First-principles data

[LDA] Ge3S2Te (No. 139) (remark: without LO-TO splitting): highest zone-center phonon frequency = 185 cm⁻¹
[PBE] ordered Hf0.5Ti0.5O2 (No. 119), (001) plane strained biaxially by +1.5% (remark: without LO-TO splitting): highest zone-center phonon frequency = 626 cm⁻¹
[rev-vdW-DF2] WMoTe4 (P-6m2): bulk modulus = 40 GPa
[PBEsol+D3] BrF3 (No. 36), uniaxial strain ε = +1% along [001]: hole mass (harmonic mean over directions) = 1.782 m_e
[r2SCAN] PbRu3O8 (No. 65), (001) plane strained biaxially by -1.5%: calculated band gap = 0.00 eV
[MACE-MPA-0 (machine-learned potential)] RuNbO4 (No. 65), (100) plane strained biaxially by +0.8%: volume = 11.8 Å³ per atom
[MACE-MPA-0 (machine-learned potential)] LaNi4Cu (P-6m2): formation energy = -0.27 eV per atom [measured: LaNi4Cu (P6/mmm): formation enthalpy -34.2 kcal/mol (298 K, aluminum solution calorimetry)]
[PBE] Ca3Co3Cu5Sn4 (No. 9): formation energy = -0.20 eV per atom
[LDA] LiNbO3 (C2/m): mean electron effective mass = 1.22 electron masses
[PBE] ZrV3N4 (No. 166), under 2 GPa (remark: doubtful): density of states within about 0.2 eV of the Fermi level = 0.742 states/eV per atom
[LDA] AgAuRe2O8 (I-4) (remark: doubtful): hole mass (harmonic mean over directions) = 2.196 m_e
[PBE] ordered YTa0.5Nb0.5O4 (No. 71), under 10 GPa: volume = 12.8 Å³ per atom
[r2SCAN+rVV10] ordered CuGa0.5Al0.5O2 (No. 164) (remark: doubtful): hole mass (harmonic mean over directions) = 4.186 m_e
[PBE] GeO2 (No. 20), (001) plane strained biaxially by +1%: calculated smallest direct gap = 3.553 eV [measured: unstrained GeO2 (rutile, P42/mnm): band gap 4.68 eV (10 K, optical absorption)]
[PBE] NiPt2 (No. 225): formation energy = 0.22 eV per atom
[LDA] wurtzite MgTe (No. 186), (0001) plane strained biaxially by -2.4%: volume = 32.2 Å³ per atom [measured: unstrained MgTe (P63mc): volume 32.42 Å³/atom (diffraction)]
[PBEsol] ordered GeS0.5Se0.5 (No. 166): volume = 20.2 Å³ per atom
[PBE] CsCl-type ScRu, (001) plane strained biaxially by -0.75%: volume = 16.4 Å³ per atom [measured: unstrained ScRu (Pm-3m): volume 16.43 Å³/atom (diffraction)]
[r2SCAN] 2H-AuAlO2 (P63/mmc): volume = 11.1 Å³ per atom
[PET-OMat-S (machine-learned potential)] GaAlNAs (No. 25), uniaxial strain ε = +0.75% along [100]: volume = 16.6 Å³ per atom
[rVV10] ordered Cd0.5Zn0.5O (No. 99): formation energy = -0.97 eV per atom
[PBE] Ta2MoO8 (No. 65): volume = 14.1 Å³ per atom
[PBE0@PBE] La2Se3 (No. 166): calculated band gap = 3.58 eV [measured: La2Se3 (I-43d): band gap 2.3 eV]
[PBEsol] Li2PdIn (No. 216), fixed Li2PdAl cell: density of states within about 0.2 eV of the Fermi level = 0.330 states/eV per atom, mean Fermi velocity = 9.642 10⁵ m/s, Drude plasma energy (mean over directions) = 7.846 eV, resistivity times mean free path, ρλ (mean over directions) = 8.078 10⁻¹⁶ Ω m²